Crystal  System  Functional  Theoretical minimum vertical band gap [eV]  expt.
TiO₂(B)  uniaxially strained by +1% along [100]  GFN1-xTB (tight binding)  2.137  unstrained TiO2 (anatase, I41/amd): smallest direct gap = 3.98 eV (experiment quoted from earlier work)